Computed values

- AgRbC2 (P4_2/mmc, no. 131): PET-OMAD-S (machine-learned potential) (remark: without LO-TO splitting) highest zone-center phonon frequency 1989 cm-1; vs expt.: AgRbC2 (P4/mmm): highest zone-centre phonon 1961 cm⁻¹ (powder, Raman)